Simulation summary

With GGA-PBE, we obtain for TaVO5 (P2/m) (biaxial ε_∥ = +3%, (001) plane) a computed VBM–CBM gap of 0.8 eV. With DFT-LDA, we obtain for a 2D form of InScSTe2 (under an in-plane biaxial strain of -2%) (remark: doubtful) an electron work function of 4.8 eV. Calculations on Pt3Zn3As2 (Pmm2) (using the Pt3Zn3Sb2 cell parameters) with GGA-PBEsol yield an average nearest-neighbor distance of 2.604 Å and an average nearest-neighbor distance at the 12-coordinate As site of 2.916 Å. With GGA-PBEsol, we obtain for inverse perovskite La3InN a lattice parameter a of 5.064 Å, a mass density of 6.977 g/cm³ and an average nearest-neighbor distance of 2.742 Å. Measurements on it find a = 5.102 Å (single crystal, single-crystal diffraction) and a density of 6.821 g/cm³ (cubic, calculated from X-ray lattice parameter).